First-principles data

| Compound | Space group | Case | Functional | Remark | Result | measured |
|---|---|---|---|---|---|---|
| GaScAl3N5 | P1 | - | DFT (PBEsol) | - | static dielectric constant 10.2 | - |
| CoSn2 | I4/mcm | ε_[110] = -1.5%, uniaxial | r2SCAN meta-GGA | without LO-TO splitting | highest zone-center phonon 228 cm⁻¹ | - |
| Ag4TiTe3S | Cm | - | DFT-LDA | doubtful: it includes the strain energy of another functional's geometry | formation energy -0.24 eV per atom | - |
| NbCoAg | P63/mmc | - | DFT (PBEsol) | - | volume 14.7 Å³ per atom | - |
| spinel CdIn2O4 | Fd-3m | +1% biaxial strain in the (110) plane | r2SCAN meta-GGA | - | density 6.855 g/cm³; mean distance to the nearest neighbour 2.193 Å; shortest distance from O to its first shell of neighbours 2.187 Å; longest distance from O to its first shell of neighbours 2.215 Å; strain normal to the (110) plane -0.969 % | unstrained CdIn2O4 (spinel, Fd-3m): density 6.92 g/cm³ (powder) |
| SrBaNI | P-6m2 | - | DFT (PBEsol) | - | volume 28.3 Å³ per atom | - |
| BaAu2O4 | I41/a | ε_[001] = +2.4%, uniaxial | PBE0 | - | theoretical smallest direct gap 3.698 eV | - |
| Cs2SrCdBi2 | P-4m2 | using the Cs2SrMgBi2 cell parameters | HSE06 hybrid DFT | without LO-TO splitting | highest zone-center phonon 136 cm⁻¹ | - |
| Ba2SnPbO6 | Fm-3m | - | rev-vdW-DF2 | - | elastic Debye temperature 433.8 K | - |
| TiNb2 | Cmcm | - | PET-MAD-S 1.6 (machine-learned potential) | - | formation energy 0.05 eV per atom | - |
| B5N4P | I-4 | - | r2SCAN meta-GGA | - | hole mass (harmonic mean over directions) 0.542 m_e; shear modulus (Hill average) 302.0 GPa; Young's modulus (Hill average) 684.5 GPa; elastic constant C11 679.3 GPa; elastic constant C12 104.2 GPa | - |
| weberite-type La3TaO7 | - | ε_[100] = +1%, uniaxial | HSE06 hybrid DFT | - | theoretical band gap 5.03 eV | unstrained La3TaO7 (orthorhombic weberite, Cmcm): band gap 4.6 eV |
| Nb4S3Se5 | P3m1 | - | HSE06+D3(BJ) | - | density of states within about 0.4 eV of the Fermi level 0.604 states/eV per atom | - |
| wolframite-type InVO4 | P2/c | biaxially strained by +3% in the (001) plane | r2SCAN+rVV10 | - | volume 11.3 Å³ per atom | unstrained InVO4 (Cmcm): volume 13.53 Å³/atom (diffraction) |
| YTa2Ni2 | I4/mmm | - | RPA@r2SCAN | - | formation energy -0.04 eV per atom | - |
| LuZr3N4 | Cmmm | - | r2SCAN meta-GGA | - | density 8.531 g/cm³; mean distance to the nearest neighbour 2.297 Å; lattice constant a 6.535 Å; lattice constant b 9.227 Å; lattice constant c 3.258 Å; mean distance from the Lu site to its 6 nearest neighbours 2.327 Å | - |